Computed values

MoSSe (P-6m2), -0.75% biaxial strain in the (0001) plane by PBE+D3(BJ) → lattice parameter along the a axis 3.185 angstrom, c-axis length 12.42 angstrom, mass per unit volume 6.299 g/cm3, mean nearest-neighbour distance 2.459 angstrom, smallest first-neighbour distance of molybdenum 2.408 angstrom, longest Mo–neighbour distance in the first coordination sphere 2.509 angstrom
NaBiO2 (C2/c), +1.5% uniaxial strain along [001] by DFT-PBE → lattice parameter along the a axis 7.357 angstrom, lattice parameter b 7.265 angstrom, c-axis length 6.072 angstrom, mass per unit volume 6.782 g/cm3, mean nearest-neighbour distance 2.228 angstrom, smallest first-neighbour distance of bismuth 2.142 angstrom; vs experiment: NaBiO2 (C2/c): a = 7.392, b = 7.255, c = 5.882 Å (diffraction, on the paper's own axes)